Calculated properties

tetragonal Li2Be2PBi (P4mm, no. 99) was studied in DFT-HSE06 (remark: without LO-TO splitting), where its maximum zone-center phonon frequency (no LO-TO splitting) equals 539 cm-1.
Within DFT-r2SCAN, Nb2Ni (I4/mcm) (remark: without LO-TO splitting) is found to have a maximum zone-center phonon frequency (no LO-TO splitting) of 317 cm-1.
chalcopyrite BeGeN2 was studied in MACE-MPA-0 (machine-learned potential) (remark: without LO-TO splitting), where its maximum zone-center phonon frequency (no LO-TO splitting) equals 749 cm-1.
triclinic NaCuHgGeSSe3 (P1, no. 1) was studied in DFT-PBEsol (remark: without LO-TO splitting), where its maximum zone-center phonon frequency (no LO-TO splitting) equals 349 cm-1.
Within PET-OMAD-S (machine-learned potential), rhombohedral Al5As2Sb3 (R-3m, no. 166) (-3% biaxial strain in (11-20), no Poisson relaxation) (remark: without LO-TO splitting) is found to have a maximum zone-center phonon frequency (no LO-TO splitting) of 305 cm-1.
Within DFT-PBEsol, cubic TaTi3C4 (Pm-3m, no. 221) (remark: without LO-TO splitting) is found to have a maximum zone-center phonon frequency (no LO-TO splitting) of 657 cm-1.
Within PET-MAD-S 1.6 (machine-learned potential), orthorhombic NbMo3 (Immm, no. 71) (remark: without LO-TO splitting) is found to have a maximum zone-center phonon frequency (no LO-TO splitting) of 224 cm-1.
Within MACE-MPA-0 (machine-learned potential), tetragonal Ti2V2GeSi (P4mm, no. 99) (remark: without LO-TO splitting) is found to have a maximum zone-center phonon frequency (no LO-TO splitting) of 363 cm-1.
Within DFT-r2SCAN, monoclinic CdMg3ZnS2Te3 (Cm, no. 8) (biaxial ε∥ = -2.4%, (001) plane) (remark: without LO-TO splitting) is found to have a maximum zone-center phonon frequency (no LO-TO splitting) of 356 cm-1.
Within DFT-HSE06, W2SO5 (P4mm) (remark: without LO-TO splitting) is found to have a maximum zone-center phonon frequency (no LO-TO splitting) of 1087 cm-1.
triclinic MnWO4 (P-1, no. 2) was studied in DFT-HSE06 (remark: not the ground state; without LO-TO splitting), where its maximum zone-center phonon frequency (no LO-TO splitting) equals 905 cm-1. Experimentally, MnWO4 (P2/c) has a highest zone-centre phonon of 885 cm⁻¹ (Raman and IR spectroscopy).
trigonal SnSi5C6 (P3m1, no. 156) was studied in DFT-r2SCAN (remark: without LO-TO splitting), where its maximum zone-center phonon frequency (no LO-TO splitting) equals 945 cm-1.
Within DFT-r2SCAN, LaAuGe2 (R-3m) (remark: without LO-TO splitting) is found to have a maximum zone-center phonon frequency (no LO-TO splitting) of 182 cm-1.
monoclinic Sc2TiSnO7 (Cm, no. 8) was studied in DFT-r2SCAN (remark: without LO-TO splitting), where its maximum zone-center phonon frequency (no LO-TO splitting) equals 942 cm-1.
Nb3W2Mo (P2/m) (+2.25% uniaxial strain along [001], other dimensions held) was studied in DFT-PBEsol (remark: without LO-TO splitting), where its maximum zone-center phonon frequency (no LO-TO splitting) equals 238 cm-1.
tetragonal InGa2AlAs4 (I-42m, no. 121) was studied in DFT-HSE06 (remark: without LO-TO splitting), where its maximum zone-center phonon frequency (no LO-TO splitting) equals 368 cm-1.
MoPt2-type VPt2 was studied in DFT-r2SCAN (remark: without LO-TO splitting), where its maximum zone-center phonon frequency (no LO-TO splitting) equals 231 cm-1.
Within DFT-r2SCAN, orthorhombic ZrTi2O (Cmmm, no. 65) (remark: without LO-TO splitting) is found to have a maximum zone-center phonon frequency (no LO-TO splitting) of 531 cm-1.
Within DFT-HSE06, tetragonal TiRhPtAl (I-4m2, no. 119) (remark: without LO-TO splitting) is found to have a maximum zone-center phonon frequency (no LO-TO splitting) of 342 cm-1.
tetragonal PdCuSbO (P4/nmm, no. 129) was studied in DFT-HSE06 (remark: without LO-TO splitting), where its maximum zone-center phonon frequency (no LO-TO splitting) equals 526 cm-1.
AgAl2B6 (P6/mmm) was studied in DFT-PBEsol (remark: without LO-TO splitting), where its maximum zone-center phonon frequency (no LO-TO splitting) equals 889 cm-1.
MgSiO3 post-perovskite (Cmcm, no. 63) (+2.25% [010]/[100] shear strain) was studied in DFT-PBEsol (remark: without LO-TO splitting), where its maximum zone-center phonon frequency (no LO-TO splitting) equals 804 cm-1. In experiments on unstrained MgSiO3 (R-3), the highest zone-centre phonon is 802 cm⁻¹ (powder, 293 K, Raman spectroscopy).
CuAu-ordered CuInS2 (P-4m2, no. 115) (biaxial ε∥ = +3%, (110) plane) was studied in DFT-HSE06 (remark: without LO-TO splitting), where its maximum zone-center phonon frequency (no LO-TO splitting) equals 300 cm-1. Measurements on unstrained CuInS2 (I-42d) find a highest zone-centre phonon of 328 cm⁻¹ (infrared spectroscopy).
Within BEEF-vdW, tetragonal Au3Li (P4/mmm, no. 123) (remark: without LO-TO splitting) is found to have a maximum zone-center phonon frequency (no LO-TO splitting) of 413 cm-1.
rhombohedral Ba2OsBiO6 (R-3, no. 148) (P = 6 GPa) was studied in DFT-r2SCAN (remark: not the ground state; without LO-TO splitting), where its maximum zone-center phonon frequency (no LO-TO splitting) equals 769 cm-1.
Within DFT-HSE06, tetragonal KNaZn2P2 (P4mm, no. 99) (remark: without LO-TO splitting) is found to have a maximum zone-center phonon frequency (no LO-TO splitting) of 294 cm-1.
Within DFT-HSE06, monoclinic LiLu2RuO6 (P21/c, no. 14) (uniaxial strain ε = -1.6% along [010]) (remark: without LO-TO splitting) is found to have a maximum zone-center phonon frequency (no LO-TO splitting) of 720 cm-1.
Within rVV10, monoclinic LaSc2Br3At6 (Cm, no. 8) (remark: without LO-TO splitting) is found to have a maximum zone-center phonon frequency (no LO-TO splitting) of 224 cm-1.
Within DFT-r2SCAN, CrAl (Pm-3m) (remark: not the ground state; without LO-TO splitting) is found to have a maximum zone-center phonon frequency (no LO-TO splitting) of 330 cm-1.
trigonal RbLiZrF6 (P312, no. 149) (in the unit cell of CsLiZrF6) was studied in DFT-PBEsol (remark: without LO-TO splitting), where its maximum zone-center phonon frequency (no LO-TO splitting) equals 559 cm-1.
Within r2SCAN+rVV10, CoSbS4 (C2/m) (remark: without LO-TO splitting) is found to have a maximum zone-center phonon frequency (no LO-TO splitting) of 383 cm-1.
Within DFT-PBEsol, rhombohedral Cd3Hg2S5 (R3m, no. 160) (uniaxial strain ε = -1% along [0001]) (remark: without LO-TO splitting) is found to have a maximum zone-center phonon frequency (no LO-TO splitting) of 294 cm-1.